Calculations on Cs6OBr4 in R-3c with HSE06@PBE yield a calculated bandgap energy of 3.16 eV.

Calculations on In3ScN4 in Pm with DFT (PBE) yield a calculated bandgap energy of 0.66 eV.

With DFT (PBEsol), we obtain for monoclinic NiP2 an a-axis length of 6.313 angstrom, a lattice parameter b of 5.568 angstrom, a lattice constant c of 5.579 angstrom, a mass density of 4.705 g/cm^3, an average nearest-neighbor distance of 2.179 angstrom and a lattice angle β of the conventional cell of 119.7 °. Experimentally, NiP2 (C2/c) has a = 6.374, b = 5.616, c = 5.629 Å (single crystal, 100 K, single-crystal X-ray diffraction, on the paper's own axes) and a density of 4.62 g/cm³.

Calculations on ordered Zr0.5Ti0.5SeS in P3m1, no. 156 (+0.5% biaxial strain parallel to (0001)) with PBE+D3(BJ) yield an out-of-plane strain ε_⊥ for the (0001) orientation of -0.207 %.

With DFT (PBEsol), we obtain for CuScO2 in R3m, no. 160 (same cell size and shape as CuGaO2) a lowest Γ-point phonon frequency excluding acoustic modes (imaginary reported as negative) of 88.32 cm-1.

With DFT (PBE), we obtain for a sheet of SnGeF8 (on the lattice of TiSnF8) an ionization potential of 10.64 eV.

With GFN1-xTB (tight binding), we obtain for Co3NiSi8 in C2/m, no. 12 (biaxially strained by +2.4% in the (100) plane, cell otherwise fixed) a total energy per atom referenced to zero strain of 15.54 meV/atom and a mean biaxial stress (tension positive) of 6.739 GPa.

With PW91, we obtain for Cd2Hg2S3Se in P3m1 a mean atomic volume of 27.4 Å^3/atom.

With GW (G0W0 from PBE), we obtain for HAuO2 in Pmn21, no. 31 a calculated minimum vertical band gap of 3.584 eV.

With DFT (PBE), we obtain for ordered In0.4Ga0.4Al0.2Sb in R3m, no. 160 (biaxially strained by +1.5% in the (0001) plane, cell otherwise fixed) an average nearest-neighbor distance of 2.759 angstrom, a shortest center-to-vertex distance in the Ga coordination polyhedron of 2.706 angstrom and a longest Ga–neighbour distance in the first coordination sphere of 2.776 angstrom.

With PET-OMat-S (machine-learned potential), we obtain for HgMnSSe in Cm, no. 8 (+3% biaxial strain parallel to (001)) (remark: doubtful) a mean atomic volume of 27.2 Å^3/atom.

Calculations on TiSiC2 in P3m1, no. 156 (at 9 GPa) with DFT (PBEsol) (remark: doubtful) yield a m_h* (harmonic average over directions) of 0.710 mₑ.

Calculations on C5Si in P3m1, no. 156 (-0.75% biaxial strain parallel to (0001)) with r2SCAN meta-GGA yield a mean atomic volume of 7.1 Å^3/atom.

With HSE06 hybrid DFT, we obtain for MgZnAsCl in P3m1, no. 156 a calculated bandgap energy of 0.39 eV.

Calculations on AgBi2 in Cmcm, no. 63 with DFT (PBEsol) yield a longest Bi–neighbour distance in the first coordination sphere of 3.458 angstrom.

Calculations on Ta2Mo4Co7 in R3m, no. 160 with MACE-MPA-0 (machine-learned potential) (remark: without LO-TO splitting) yield a highest phonon wavenumber at q = 0 (without LO–TO splitting) of 280 cm-1.

Calculations on a nanosheet of C (in-plane uniaxial ε = +1%, ⊥ shortest lattice translation) with AIREBO (force field) yield a total energy per atom referenced to zero strain of 2.376 meV/atom and a uniaxial stress (tension positive) of 3.093 N/m.

Calculations on YScIn2N4 in Imma, no. 74 (ordered Imma structure with 62% unlike-atom pairs) with DFT (PBEsol) (remark: doubtful: the gap is so narrow that the bands may be inverted) yield a m_h* (harmonic average over directions) of 0.586 mₑ.

With HSE06 hybrid DFT, we obtain for Cs2NaScBr6 in Fm-3m (on the lattice of Cs2NaScI6) a calculated bandgap energy of 4.63 eV.

Calculations on WMo2 in C2/m, no. 12 with PET-OMAD-S (machine-learned potential) yield a mean atomic volume of 15.5 Å^3/atom.

With PET-OMat-S (machine-learned potential), we obtain for CaHfAu10 in P6/mmm, no. 191 a second-order elastic constant C11 of 148.2 GPa, a second-order elastic constant C12 of 111.0 GPa, a second-order elastic constant C13 of 81.46 GPa, a second-order elastic constant C33 of 157.8 GPa and a second-order elastic constant C44 of -0.12 GPa.

With DFT-LDA, we obtain for B2 VRu (+1% biaxial strain parallel to (001)) (remark: without LO-TO splitting) a highest phonon wavenumber at q = 0 (without LO–TO splitting) of 86 cm-1.

Calculations on NiAuZn2Ge2 in R3m (on the lattice of PtAuZn2Ge2) with DFT (PBEsol) yield a calculated bandgap energy of 0.00 eV.

With HSE06@PBE, we obtain for Hf2S3O in P21, no. 4 (-0.8% biaxial strain parallel to (100)) a calculated bandgap energy of 2.25 eV.

With rev-vdW-DF2, we obtain for CrPCl in P-6m2 a mean atomic volume of 20.1 Å^3/atom.

With SevenNet-l3i5 (machine-learned potential), we obtain for alpha-SnCN2H5I3 in Amm2 (-1.5% uniaxial strain along [010]) a mean atomic volume of 21.7 Å^3/atom. In the lab, unstrained SnCN2H5I3 (Amm2) shows a volume of 21.13 Å³/atom (340 K, diffraction).

With PBEsol+D3, we obtain for t-Te (-3% biaxial strain parallel to (0001)) a mean atomic volume of 30.4 Å^3/atom. Experimentally, unstrained Te (P3121) has a volume of 34.00 Å³/atom (diffraction).

With DFT (PBEsol), we obtain for CdMnS2 in P3m1, no. 156 (remark: not the ground state) a mass density of 4.193 g/cm^3, an average nearest-neighbor distance of 2.418 angstrom, an a-axis length of 4.029 angstrom, a lattice constant c of 6.522 angstrom and a minimum pair distance r_min around Cd sites of 2.510 angstrom.

Calculations on TaAl2 in P6222 (at 8 GPa) with AM05 yield an electronic DOS in a window of about ±0.2 eV centered on the Fermi energy of 0.673 states/eV per atom.

Calculations on Ag2Cu2Al in R3m, no. 160 (uniaxially strained by +1.2% along [0001]) with DFT (PBEsol) yield a total energy per atom referenced to zero strain of 0.720 meV/atom.

Calculations on RbV8O16 in P-1, no. 2 with r2SCAN meta-GGA yield a highest spin moment of any atom of 1.390 μB.

With GFN1-xTB (tight binding), we obtain for a nanosheet of ordered PtSe1.5S0.5 a calculated bandgap energy of 1.07 eV.